Simulation summary

MnRh6Ga5 [Cmmm] by r2SCAN -> atomic volume 13.6 A^3/atom
Sc$_2$CoAuC [P4/mmm] by r2SCAN -> atomic volume 15.3 A^3/atom
Ni$_4$B$_3$ [Pnma] by r2SCAN -> atomic volume 8.2 A^3/atom [lab value: volume 8.36 Å³/atom (diffraction)]
CaInSn [P6$_3$/mmc] by r2SCAN -> atomic volume 28.7 A^3/atom
Ce$_4$Si$_2$O$_7$Se$_3$ [I4$_1$/amd] by r2SCAN -> atomic volume 17.0 A^3/atom
La$_8$Sb$_4$AsTe$_3$ [R$\bar{3}$m] by r2SCAN+rVV10 -> atomic volume 33.7 A^3/atom
Li$_2$YSbO [P4/mmm] by r2SCAN -> atomic volume 17.1 A^3/atom
Li3MnSbO6 [C2] by r2SCAN+U -> atomic volume 9.9 A^3/atom
Ti$_2$TaCu$_6$ [P6/mmm] by r2SCAN -> atomic volume 13.2 A^3/atom
Cs$_2$AgZnF$_6$ [I4/mmm] by r2SCAN -> atomic volume 16.4 A^3/atom
BaSrPdSi$_3$ [Fmmm] by r2SCAN -> atomic volume 24.6 A^3/atom
TiPd$_5$ [Cmmm] by r2SCAN -> atomic volume 14.8 A^3/atom
Cs$_3$(AsF$_6$)F [P4/mbm] by r2SCAN -> atomic volume 20.5 A^3/atom
V$_2$Ni$_9$Ga [P4/mmm] by r2SCAN -> atomic volume 10.9 A^3/atom
LaAg$_7$Ga$_5$ [Imm2] by r2SCAN -> atomic volume 18.1 A^3/atom
Hf$_2$MoNi [P4/mmm] by r2SCAN -> atomic volume 17.0 A^3/atom
Cs2RbKV2O7 [C2/m] by r2SCAN -> atomic volume 19.9 A^3/atom
La$_2$NbIr$_4$Si$_3$ [P$\bar{4}$m2] by r2SCAN -> atomic volume 18.3 A^3/atom
Pt$_3$AlSi$_5$ [C2/c] by r2SCAN -> atomic volume 16.0 A^3/atom
WI$_6$ [P$\bar{3}$1m] by r2SCAN+rVV10 -> atomic volume 36.4 A^3/atom
K$_4$EuGe$_2$Se$_6$ [C2] by r2SCAN+rVV10 -> atomic volume 29.9 A^3/atom
TmMo$_6$Se$_8$ Chevrel phase by r2SCAN -> atomic volume 20.4 A^3/atom
YAgSeS [Cmm2] by r2SCAN -> atomic volume 23.2 A^3/atom
Tl$_3$TmSc$_2$Se$_6$ [C2/m] by r2SCAN+rVV10 -> atomic volume 26.3 A^3/atom
Pd$_{15}$Bi$_4$Sb [P4/mmm] by r2SCAN -> atomic volume 17.1 A^3/atom
RuI3Br [P21/m] by r2SCAN+rVV10 -> atomic volume 32.0 A^3/atom
Y8As3Te4Se [R-3m] by r2SCAN+rVV10 -> atomic volume 26.6 A^3/atom
La2Ru2I [P63/mmc] by r2SCAN+rVV10 -> atomic volume 28.6 A^3/atom
BiCuGe$_2$O$_6$ [C2/c] by r2SCAN -> atomic volume 13.8 A^3/atom
YScAu2 [Amm2] by r2SCAN -> atomic volume 21.9 A^3/atom
SrCuAgAs$_2$ [P4/nmm] by r2SCAN -> atomic volume 20.5 A^3/atom
C$_{10}$H$_{16}$N$_2$O$_4$ [P2$_1$] by r2SCAN+rVV10 -> atomic volume 8.7 A^3/atom